DFT results

Measurements on SnO2 (P42/mnm) find a volume of 11.92 Å³/atom (diffraction). According to r2SCAN+D3(BJ), SnO2 (P63mc) has a mean atomic volume of 12.8 Å³/atom. At the PBE+D3(BJ) level, Al2B4N5As (P3m1) (at 1.5 GPa) shows a mean atomic volume of 10.3 Å³/atom. According to r2SCAN+rVV10, YCl (P63mc) has a mean atomic volume of 25.9 Å³/atom. At the DFT (PBE) level, ZnSiN2 (R3m) shows a mean atomic volume of 10.8 Å³/atom. According to DFT (PBEsol), SrAl2Ge2 (P-3m1) has a mean atomic volume of 22.8 Å³/atom. According to DFT (PBEsol), α-CsSO2F (Pnma) (-1% biaxial strain in the (001) plane) has a mean atomic volume of 21.7 Å³/atom. When Ce (Fm-3m) is measured, the volume is 34.37 Å³/atom (diffraction). At the DFT (PBEsol) level, Ce (Cmcm) shows a mean atomic volume of 24.0 Å³/atom. According to DFT (PBEsol), MoSiC2 (P3m1) has a mean atomic volume of 11.4 Å³/atom. Experimentally, CdO (Fm-3m) has a volume of 12.94 Å³/atom (diffraction). At the DFT-LDA level, wurtzite CdO (P63mc) shows a mean atomic volume of 15.8 Å³/atom. According to SevenNet-0 (machine-learned potential), TiTa (Cmmm) (+1% biaxial strain in the (001) plane) has a mean atomic volume of 17.8 Å³/atom. At the DFT (PBE) level, MgCoO2 (P3m1) (remark: not the ground state) shows a mean atomic volume of 12.0 Å³/atom. According to DFT (PBEsol), CdBe4S3Se2 (R3m) has a mean atomic volume of 17.1 Å³/atom. At the DFT-LDA level, Mo4SSeTe6 (P3m1) (+0.8% biaxial strain in the (0001) plane) shows a mean atomic volume of 22.4 Å³/atom. Experiment gives YF3 (Pnma) a volume of 11.95 Å³/atom (diffraction). According to DFT (PBE), YF3 (Pm-3m) has a mean atomic volume of 21.0 Å³/atom. At the DFT (PBEsol) level, AgCrSeTe (R3m) (+3% biaxial strain in the (0001) plane) shows a mean atomic volume of 23.2 Å³/atom. As measured, WC (P-6m2) at ambient pressure has a volume of 10.38 Å³/atom (300 K, diffraction). At the BLYP level, hexagonal WC (P-6m2) (at 12 GPa) shows a mean atomic volume of 10.6 Å³/atom.